## Co₂Na₂O₇Si₂ [C2]
r²SCAN results
largest site-resolved magnetic moment: 2.43 Bohr magnetons
saturation magnetisation μ_0M_s: 0.00 T
energy of the lowest non-ferromagnetic order relative to the ferromagnetic state: -10.8 meV per magnetic atom

## CoCs₃FeO₅ [Pm]
r2SCAN+U results
largest site-resolved magnetic moment: 3.50 Bohr magnetons
saturation magnetisation μ_0M_s: 0.00 T
energy of the lowest non-ferromagnetic order relative to the ferromagnetic state: -368 meV per magnetic atom

## Fe₄ScZr [F4̄3m]
r²SCAN results
largest site-resolved magnetic moment: 2.51 Bohr magnetons
saturation magnetisation μ_0M_s: 0.92 T
modulus of the electron spin polarization P(EF): 19 %
energy of the lowest non-ferromagnetic order relative to the ferromagnetic state: 177 meV per magnetic atom

## VTcBr6 [R3]
r2SCAN+rVV10 results
largest site-resolved magnetic moment: 2.30 Bohr magnetons
saturation magnetisation μ_0M_s: 0.00 T

## BCo₄Gd [P6/mmm]
r²SCAN results
largest site-resolved magnetic moment: 7.26 Bohr magnetons
saturation magnetisation μ_0M_s: 0.38 T
modulus of the electron spin polarization P(EF): 50 %
energy of the lowest non-ferromagnetic order relative to the ferromagnetic state: -48 meV per magnetic atom
measured: saturation moment per atom 0.567 μB

## LiMnTiI6 [R3]
r2SCAN+U+rVV10 results
remark: the magnetic order is undecided
largest site-resolved magnetic moment: 4.61 Bohr magnetons
saturation magnetisation μ_0M_s: 0.23 T
energy of the lowest non-ferromagnetic order relative to the ferromagnetic state: 0.0 meV per magnetic atom

## Mg2Zr7Pt [P4/mmm]
r²SCAN results
remark: the magnetic order is undecided
largest site-resolved magnetic moment: 0.39 Bohr magnetons
saturation magnetisation μ_0M_s: 0.08 T
modulus of the electron spin polarization P(EF): 3 %
energy of the lowest non-ferromagnetic order relative to the ferromagnetic state: -0.1 meV per magnetic atom

## Al₃CoZr₂ [R3̄m]
r²SCAN results
largest site-resolved magnetic moment: 1.52 Bohr magnetons
saturation magnetisation μ_0M_s: 0.00 T
modulus of the electron spin polarization P(EF): 0.0 %
energy of the lowest non-ferromagnetic order relative to the ferromagnetic state: -44 meV per magnetic atom

## hexagonal FeInO3 [P63/mmc]
HSE results
largest site-resolved magnetic moment: 3.88 Bohr magnetons
saturation magnetisation μ_0M_s: 0.00 T
energy of the lowest non-ferromagnetic order relative to the ferromagnetic state: -180 meV per magnetic atom

## MnNi₂S₃ [P6₃/mcm]
r²SCAN results
largest site-resolved magnetic moment: 4.10 Bohr magnetons
saturation magnetisation μ_0M_s: 0.00 T
energy of the lowest non-ferromagnetic order relative to the ferromagnetic state: -131.9 meV per magnetic atom

## B₂BaCIr₂ [I4/mmm]
r²SCAN results
largest site-resolved magnetic moment: 0.07 Bohr magnetons
saturation magnetisation μ_0M_s: 0.04 T
modulus of the electron spin polarization P(EF): 12 %

## H₂Li₂MnN₂ [Ibam]
r2SCAN+rVV10 results
largest site-resolved magnetic moment: 3.65 Bohr magnetons
saturation magnetisation μ_0M_s: 0.00 T
energy of the lowest non-ferromagnetic order relative to the ferromagnetic state: -526 meV per magnetic atom

## CsOS₂V₂ [P4/mmm]
r2SCAN+rVV10 results
largest site-resolved magnetic moment: 1.59 Bohr magnetons
saturation magnetisation μ_0M_s: 0.00 T
modulus of the electron spin polarization P(EF): 0.0 %
energy of the lowest non-ferromagnetic order relative to the ferromagnetic state: -222 meV per magnetic atom

## InMnSb₂ [I4̄2d]
r²SCAN results
largest site-resolved magnetic moment: 4.09 Bohr magnetons
saturation magnetisation μ_0M_s: 0.36 T
modulus of the electron spin polarization P(EF): 100 %
energy of the lowest non-ferromagnetic order relative to the ferromagnetic state: 114 meV per magnetic atom

## CrF₆KMg [R3m]
r2SCAN+U results
largest site-resolved magnetic moment: 2.41 Bohr magnetons
saturation magnetisation μ_0M_s: 0.00 T
energy of the lowest non-ferromagnetic order relative to the ferromagnetic state: -20 meV per magnetic atom

## Fe₄O₁₁Sr₄ [Cmmm]
r2SCAN+U results
largest site-resolved magnetic moment: 3.84 Bohr magnetons
saturation magnetisation μ_0M_s: 0.00 T
energy of the lowest non-ferromagnetic order relative to the ferromagnetic state: -119 meV per magnetic atom
measured: ordered moment 3.55 μB (for Fe, the largest, as the other Fe site stays paramagnetic)

## MnO₄Zn₃ [Pmn2₁]
r2SCAN+U results
remark: the magnetic order is undecided
largest site-resolved magnetic moment: 4.06 Bohr magnetons
saturation magnetisation μ_0M_s: 0.60 T
energy of the lowest non-ferromagnetic order relative to the ferromagnetic state: 0.0 meV per magnetic atom

## CrO₇SbSr₃ [I4mm]
r2SCAN+U results
largest site-resolved magnetic moment: 2.36 Bohr magnetons
saturation magnetisation μ_0M_s: 0.00 T
energy of the lowest non-ferromagnetic order relative to the ferromagnetic state: -59 meV per magnetic atom

## CuFe₂Ge₂ [Pmma]
r²SCAN results
largest site-resolved magnetic moment: 2.37 Bohr magnetons
saturation magnetisation μ_0M_s: 0.00 T
modulus of the electron spin polarization P(EF): 0.0 %
energy of the lowest non-ferromagnetic order relative to the ferromagnetic state: -34 meV per magnetic atom

## GaTiVZn [F4̄3m]
r²SCAN results
largest site-resolved magnetic moment: 1.96 Bohr magnetons
saturation magnetisation μ_0M_s: 0.39 T
modulus of the electron spin polarization P(EF): 62 %
energy of the lowest non-ferromagnetic order relative to the ferromagnetic state: 117 meV per magnetic atom

## Co₂NaO₄Rb [I4̄]
r²SCAN results
largest site-resolved magnetic moment: 2.60 Bohr magnetons
saturation magnetisation μ_0M_s: 0.00 T
energy of the lowest non-ferromagnetic order relative to the ferromagnetic state: -199 meV per magnetic atom

## Ni₅Pd₆S₂ [I4̄m2]
r²SCAN results
remark: the magnetic order is undecided
largest site-resolved magnetic moment: 0.39 Bohr magnetons
saturation magnetisation μ_0M_s: 0.14 T
modulus of the electron spin polarization P(EF): 29 %
energy of the lowest non-ferromagnetic order relative to the ferromagnetic state: 1 meV per magnetic atom

## Ag₂Cs₄NiO₂ [P4₂/mmc]
GGA-PBE results
largest site-resolved magnetic moment: 1.19 Bohr magnetons
saturation magnetisation μ_0M_s: 0.07 T
energy of the lowest non-ferromagnetic order relative to the ferromagnetic state: 0.0 meV per magnetic atom

## F₂NeOV [P4mm]
r2SCAN+rVV10 results
largest site-resolved magnetic moment: 0.72 Bohr magnetons
saturation magnetisation μ_0M_s: 0.00 T
energy of the lowest non-ferromagnetic order relative to the ferromagnetic state: -29.1 meV per magnetic atom

## F₅Mn₂ [C2/m]
PBE+U results
largest site-resolved magnetic moment: 4.15 Bohr magnetons
saturation magnetisation μ_0M_s: 0.00 T
energy of the lowest non-ferromagnetic order relative to the ferromagnetic state: -7 meV per magnetic atom

## CrF₆Ni [R3̄]
r²SCAN results
largest site-resolved magnetic moment: 1.79 Bohr magnetons
saturation magnetisation μ_0M_s: 0.00 T
energy of the lowest non-ferromagnetic order relative to the ferromagnetic state: -87 meV per magnetic atom

## Cl₇FeW [Ama2]
r2SCAN+rVV10 results
largest site-resolved magnetic moment: 3.53 Bohr magnetons
saturation magnetisation μ_0M_s: 0.00 T
energy of the lowest non-ferromagnetic order relative to the ferromagnetic state: -51 meV per magnetic atom

## Ag₂O₆RuTa [R3̄]
r²SCAN results
largest site-resolved magnetic moment: 1.36 Bohr magnetons
saturation magnetisation μ_0M_s: 0.00 T
modulus of the electron spin polarization P(EF): 0.0 %
energy of the lowest non-ferromagnetic order relative to the ferromagnetic state: -121.3 meV per magnetic atom

## Cr₂F₅O [C2]
r2SCAN+U results
remark: the magnetic order is undecided
largest site-resolved magnetic moment: 2.12 Bohr magnetons
saturation magnetisation μ_0M_s: 0.65 T
energy of the lowest non-ferromagnetic order relative to the ferromagnetic state: -3 meV per magnetic atom

## TaVCo2Sb2 [I-42d]
GGA-PBE results
largest site-resolved magnetic moment: 1.76 Bohr magnetons
saturation magnetisation μ_0M_s: 0.22 T
modulus of the electron spin polarization P(EF): 100 %
energy of the lowest non-ferromagnetic order relative to the ferromagnetic state: 50.6 meV per magnetic atom

## F₆FeK₂V [I4/mmm]
r2SCAN+U results
largest site-resolved magnetic moment: 3.44 Bohr magnetons
saturation magnetisation μ_0M_s: 0.00 T
energy of the lowest non-ferromagnetic order relative to the ferromagnetic state: -6 meV per magnetic atom

## K₅Mo₂S₁₀Sc₃ [C2/m]
r2SCAN+rVV10 results
largest site-resolved magnetic moment: 1.43 Bohr magnetons
saturation magnetisation μ_0M_s: 0.00 T
energy of the lowest non-ferromagnetic order relative to the ferromagnetic state: -153 meV per magnetic atom